Calculated properties

| compound | symmetry | system | method | remark | result | expt. |
|---|---|---|---|---|---|---|
| Ga2TeS | R-3m | - | DFT-PBE | without LO-TO splitting | maximum zone-center phonon frequency (no LO-TO splitting) 166 cm-1 | - |
| LuFe₄Ga₂ | P4₂/mnm, no. 136 | - | DFT-PBE | - | atomic volume 14 Å³/atom | - |
| rock salt YN | Fm3̄m, no. 225 | - | DFT-PBEsol | - | atomic volume 14 Å³/atom | volume = 14.50 Å³/atom (diffraction) |
| Li₃Mg | Fm3̄m, no. 225 | - | DFT (LDA) | - | min. optical phonon freq. at Γ (imag. as negative) 230.0 cm-1 | - |
| SiC | Pm, no. 6 | - | DFT-PBE | - | density of states N(E) averaged over approximately EF ± 0.2 eV 0.191 states/eV per atom | - |
| RuO2 | Pa-3 | at 3 GPa | DFT-PBEsol | - | atomic volume 9 Å³/atom | RuO2 (P42/mnm) at ambient pressure: volume = 10.46 Å³/atom (diffraction) |
| β-Nb₂N | - | - | MACE-MPA-0 (machine-learned potential) | - | atomic volume 14 Å³/atom | - |
| Hf3Ti2N5 | C2/m | +0.75% biaxial strain in the (100) plane | PET-OMAD-S (machine-learned potential) | - | atomic volume 11 Å³/atom | - |
| YIn₂Ga₉N₁₂ | P1, no. 1 | - | DFT-PBE | - | first-shell In bond distance (max.) 2.194 Å | - |
| RhAuPb₄ | I422, no. 97 | [110] axis strained uniaxially by +0.8% | DFT-PBEsol | - | atomic volume 23 Å³/atom | - |
| YHF | F4̄3m, no. 216 | lattice fixed to that of ScHF | DFT-PBE | - | bulk modulus B0 188 GPa | - |
| Ti₂AlO₄ | Fd3̄m, no. 227 | P = 12 GPa | DFT-PBEsol | - | atomic volume 10 Å³/atom | - |
| calcite-type FeBO₃ | R3̄c, no. 167 | [0001] axis strained uniaxially by -0.8% | MACE-MPA-0 (machine-learned potential) | not the ground state | atomic volume 9 Å³/atom | unstrained FeBO3 (R-3c): volume = 8.95 Å³/atom (diffraction) |
| Sn₃ZrV₂C₅ | P6₃/mmc, no. 194 | - | DFT-PBE | - | E_form 0.4 eV/atom | - |
| HfSn₃S₂Se₆ | P3m1, no. 156 | - | SevenNet-l3i5+D3(BJ) (machine-learned potential) | - | Hill shear modulus 17.33 GPa; E_Hill 44.27 GPa; C11 98.08 GPa; C12 37.38 GPa; C13 15.39 GPa; C33 28.83 GPa | - |
| AlN | Fm3̄m, no. 225 | - | PBE+D3 | - | E_form -1.3 eV/atom | AlN (P63mc): formation enthalpy = -322 kJ/mol |
| Sr₂ZrTiO₆ | I4/m, no. 87 | - | rigid-ion Morse (force field) | - | atomic volume 13 Å³/atom | - |
| β-Sn | - | (001) in-plane biaxial strain of -3% | DFT-PBE | - | lattice constant a 5.754 Å; unit-cell edge length c 3.293 Å; D_calc 7.231 g/cm3; average distance from each atom to its closest neighbor 2.992 Å; shortest Sn nearest-neighbour distance 2.992 Å; first-shell Sn bond distance (max.) 3.293 Å | unstrained Sn (white tin, tetragonal, I41/amd): a = 5.831, c = 3.182 Å; unstrained Sn (β (white), I41/amd): density = 7290 kg/m³, or 7.29 g/cm³ (293 K) |
| Ga₂TeSe | P3̄m1, no. 164 | [0001] axis strained uniaxially by -2.4% | PBE+D3(BJ) | - | E(ε) − E(0) 2.189 meV per atom; axial stress under uniaxial loading (tensile positive) -1.015 GPa | - |
| zinc-blende GaP | F-43m | +1.5% shear strain between [110] and [001] | GW (G0W0@PBE) | - | computed minimum direct band gap 2.605 eV | unstrained GaP (F-43m): smallest direct gap = 2.9 eV (0 K) |
| rock salt CsF | - | - | WC | - | atomic volume 26 Å³/atom | volume = 27.11 Å³/atom (diffraction) |
| PtSe₂ | - | two-dimensional (2D) nanosheet, +2.4% in-plane biaxial strain | DFT-PBEsol | - | computed VBM–CBM gap 1.2 eV | - |
| La₂MnTiS₆ | Fm3̄m, no. 225 | - | DFT-PBEsol | - | D_calc 4.911 g/cm3; average distance from each atom to its closest neighbor 2.464 Å; lattice constant a 9.185 Å; Mn-site bond length averaged over the 6 nearest neighbours 2.258 Å | - |
| Ba₂TiSnO₆ | P4/mmm, no. 123 | (001) in-plane biaxial strain of +2.4% | DFT (r2SCAN) | - | out-of-plane strain ε⊥ for the (001) orientation -1.520 % | - |